When bulk SiO2 (P42/mnm) is measured, the optical gap is 8.75 eV (single crystal, 290 K, optical absorption threshold). When the (110) surface of stishovite (SiO2) (space group P42/mnm) (6.0 Å film) is calculated with HSE06@PBE, the theoretical lowest direct band-gap energy E_dir is 6.067 eV.
We ran LDA on the (10-11) surface of PtCu4 (space group R-3m) (4.5 Å film) and found that its D(E) averaged from about 0.2 eV below to about 0.2 eV above EF is 0.380 states/eV per atom.
We ran AM05 on tetragonal Ge1 Si1 Ta1 (space group No. 107) and found that its atomic volume is 15.1 A^3/atom.
We ran PET-OMat-S (machine-learned potential) on a sheet of monoclinic S2 Se2 V1 Zr1 (space group No. 6) (1-layer-thick film) (remark: doubtful: it includes the strain energy of another functional's geometry) and found that its heat of formation is -1.05 eV per atom.
When monoclinic Ag1 Au1 K4 Sb2 (space group No. 12) is calculated with PBEsol, the bulk elastic modulus is 20 GPa.
We ran PBE+D3(BJ) on a neutral Zr interstitial (Zr_i) in trigonal S4 Sn1 Zr1 (space group No. 164) (pure-element reservoirs, 24-atom supercell) and found that its E_f is -2.36 eV.
We ran PBE0@PBE on monoclinic ordered Ge0.5Si2.5N4 (space group No. 6) and found that its theoretical largest spacing between adjacent energy levels near the Fermi level is 6.191 eV and its theoretical energy of the lowest unoccupied state relative to the highest occupied state is 6.191 eV.
When the (110) surface of LiCaMg2 (space group P4/mmm) (10.2 Å film) is calculated with PBEsol (remark: doubtful), the D(E) averaged from about 0.2 eV below to about 0.2 eV above EF is 0.819 states/eV per atom.
When Au substituting for Ag (site 2 of 2) in Ag3O4 (space group P21/c) (16.7% Au) is calculated with PBEsol, the unit-cell parameter a is 3.696 Å and the c lattice constant is 5.660 Å.
We ran PBE+D4 on a neutral P vacancy in Al3GaP4 (space group P-43m) (32-atom cell, from the pure elements) (remark: doubtful: it includes the strain energy of another functional's geometry) and found that its E_f is 4.31 eV.
When tetragonal Hf2 N2 O1 (space group No. 139) is calculated with r2SCAN, the unit-cell parameter a is 3.981 Å, the c lattice constant is 10.82 Å, the density is 7.767 g/cm3, the average distance from each atom to its closest neighbor is 2.016 Å and the shortest interatomic distance is 1.937 Å.
When a Sc-for-W substitution (ScW) in trigonal Mo1 S2 Te2 W1 (space group No. 156) (site fraction 1/4) is calculated with PBEsol (remark: doubtful: it includes the strain energy of another functional's geometry), the substitution energy E_sub is -0.89 eV.
We ran r2SCAN on the (110) surface of chalcopyrite BeSiAs2 (space group I-42d) (11.3 Å film) and found that its valence band maximum below the vacuum level is 5.44 eV.
Measurements on Hf (hcp, P63/mmc) find a work function of 3.9 eV (photoemission). We ran r2SCAN on the (10-10) surface of hcp Hf (space group P63/mmc) (8.2 Å film) and found that its workfunction is 3.85 eV.
When a neutral S vacancy defect (VS) (site 4 of 4) in monoclinic Pb4 S4 Sn1 Te1 (space group No. 8) (pure-element reservoirs, 30-atom supercell) is calculated with MACE-MPA-0 (machine-learned potential), the E_f is 1.65 eV.
When a (001) slab of C54 titanium digermanide (space group No. 70) (film thickness 11.0 Å) is calculated with WC, the workfunction is 4.17 eV.
We ran PBEsol on a (001) film of As1 Cu1 S1 (about 11 Å thick, with bismuth in place of the outermost arsenic) and found that its D(E) averaged from about 0.2 eV below to about 0.2 eV above EF is 0.387 states/eV per atom.
When a (100) slab of tetragonal Ge3 La1 Rh1 (space group No. 107) (film thickness 6.7 Å) is calculated with r2SCAN (remark: doubtful: it includes the strain energy of another functional's geometry), the γ_surf is 1.04 J/m^2.
We ran r2SCAN on hexagonal C1 Zr3 (space group No. 182) and found that its theoretical bandgap is 0.00 eV.
When neutral H in an interstitial position (H_i) in trigonal Ga4 S1 Se1 Te2 (space group No. 156) (pure-element reservoirs, 32-atom supercell) is calculated with BLYP+D3 (remark: doubtful: it includes the strain energy of another functional's geometry), the E_f is 1.30 eV.
We ran CHGNet 0.3.0 (machine-learned potential) on a (110) slab of cubic In1 K2 Tl1 (space group No. 216) (film thickness 11.6 Å) and found that its γ_surf is -0.12 J/m^2.
When the (11-20) surface of TaNbFe4Al2 (space group R-3m) (8.4 Å film) is calculated with PBE (remark: doubtful), the average distance from each atom to its closest neighbor is 2.489 Å, the film thickness (nucleus to nucleus) is 6.507 Å and the shortest interatomic distance is 2.426 Å.
We ran PBE on a neutral Al vacancy defect (VAl) in wurtzite aluminium nitride (space group No. 186) (supercell of 36 atoms) and found that its mean outward relaxation of the nearest neighbours around the defect is 0.200 Å and its max. displacement of host atoms is 0.221 Å.
We ran HSE06@PBE on a (110) slab of tetragonal Cl3 K2 Rb1 (space group No. 139) (film thickness 12.7 Å) and found that its EA is 0.98 eV.